formula, space group, system, measured, functional, remark, result
monoclinic BaAgBiSe₃, P2₁/m, -, -, r2SCAN+rVV10, without LO-TO splitting, maximum zone-center phonon frequency (no LO-TO splitting) 163 cm⁻¹
hexagonal LiBaAs, P6̄m2, -, -, r2SCAN + spin-orbit coupling, "The undoped crystal's own electrons and holes change the coefficient by 10 μV/K or more up to 10¹⁸ per cm³ at 900 K, and the second set's often at heavier doping and lower temperature too. Those values hang on the gap, and on giving electrons and holes the same relaxation time. r2SCAN usually makes a gap too narrow. HSE06 gives these bands a gap of 1.20 eV", intrinsic carrier concentration n_i at T = 600 K 2.1e+15 cm⁻³; intrinsic carrier concentration n_i at T = 900 K 1.7e+17 cm⁻³
tetragonal Ba₂Cu₂SeSF₂, P4mm, -, -, r2SCAN meta-GGA, -, static dielectric constant ε_0 13.2
O3-type sodium chromium disulfide, R3̄m, at 600 K, -, r2SCAN meta-GGA, -, cubic anharmonicity of the forces at classical thermal amplitudes as a percentage of the harmonic term 24; Γ_4ph as a percentage of Γ_total for heat-carrying phonons 22; percentage of lattice thermal conductivity from wave-like tunnelling 6
molybdenum trioxide-II, P2₁/m, free carriers (electrons), -, HSE06 + spin-orbit coupling, -, "Seebeck coefficient (1e+18 cm⁻³ doping, 600 K) -678 uV/K; Seebeck coefficient (1e+19 cm⁻³ doping, 600 K) -480 uV/K; Seebeck coefficient (1e+20 cm⁻³ doping, 600 K) -285 uV/K; Seebeck coefficient (1e+21 cm⁻³ doping, 600 K) -108 uV/K"
B20 cobalt monosilicide, -, -, -, r2SCAN + spin-orbit coupling, "The undoped crystal's own electrons and holes change the coefficient by 10 μV/K or more up to 10²¹ per cm³ at 300 K, up to 10²¹ at 600 K and up to 10²¹ at 900 K, and the second set's often at heavier doping and lower temperature too. Those values, of which some even have their sign reversed, hang on the overlap, and on giving electrons and holes the same relaxation time. HSE06 gives these bands no gap", intrinsic carrier concentration n_i at T = 300 K 3.2e+20 cm⁻³; intrinsic carrier concentration n_i at T = 600 K 5.6e+20 cm⁻³; intrinsic carrier concentration n_i at T = 900 K 9.2e+20 cm⁻³
orthorhombic lanthanum ytterbium oxide (LaYbO₃), Pnma, -, "static permittivity = 26 (polycrystal, 97% dense, 295 K, microwave)", r2SCAN and HSE06, -, static dielectric constant ε_0 29.6
scheelite-type neodymium arsenate, -, free carriers (electrons), -, r2SCAN + spin-orbit coupling, -, "Seebeck coefficient (1e+18 cm⁻³ doping, 900 K) -764 uV/K; Seebeck coefficient (1e+19 cm⁻³ doping, 900 K) -566 uV/K; Seebeck coefficient (1e+20 cm⁻³ doping, 900 K) -370 uV/K; Seebeck coefficient (1e+21 cm⁻³ doping, 900 K) -183 uV/K"
orthorhombic Al₃Te₃I, Pnma, at 600 K, -, r2SCAN+rVV10, -, cubic anharmonicity of the forces at classical thermal amplitudes as a percentage of the harmonic term 26; Γ_4ph as a percentage of Γ_total for heat-carrying phonons 23; percentage of lattice thermal conductivity from wave-like tunnelling 7
tetragonal ZnGaAlTe₄, I4̄, -, -, r2SCAN and r2SCAN+rVV10, -, refractive index for light polarized perpendicular to the c axis 2.871; n (E ∥ c) 2.887
NbOF3, Cmcm, holes, -, HSE06 + spin-orbit coupling, -, peak relaxation-time-normalized power factor at 300 K 19 ×10¹⁰ W/(m K² s); peak relaxation-time-normalized power factor at 600 K 39 ×10¹⁰ W/(m K² s); peak relaxation-time-normalized power factor at 900 K 54 ×10¹⁰ W/(m K² s)
rhombohedral Mg₂Sc₃CrS₈, R3̄m, -, -, r2SCAN meta-GGA, without LO-TO splitting, maximum zone-center phonon frequency (no LO-TO splitting) 380 cm⁻¹
hexagonal Sr₄OBr₆, P6₃mc, -, -, r2SCAN meta-GGA, signs depend on the cell's orientation, SHG coefficient d33 -0.32 pm/V; SHG coefficient d31 0.27 pm/V
BaVS3, Cc, -, -, r2SCAN and HSE06, signs depend on the cell's orientation, e31 coefficient 0.20 C m⁻²; e32 coefficient 0.10 C m⁻²; e33 coefficient -0.29 C m⁻²; e35 coefficient 0.06 C m⁻²
orthorhombic Li₂CdGeS₄, Pmn2₁, -, -, r2SCAN meta-GGA, -, static dielectric constant ε_0 7.5
orthorhombic Ca₂CuF₆, Cmce, at 300 K, -, r2SCAN meta-GGA, -, 50% quantile of the κ_L-weighted phonon frequency distribution 62 cm⁻¹; 90% quantile of the κ_L-weighted phonon frequency distribution 230 cm⁻¹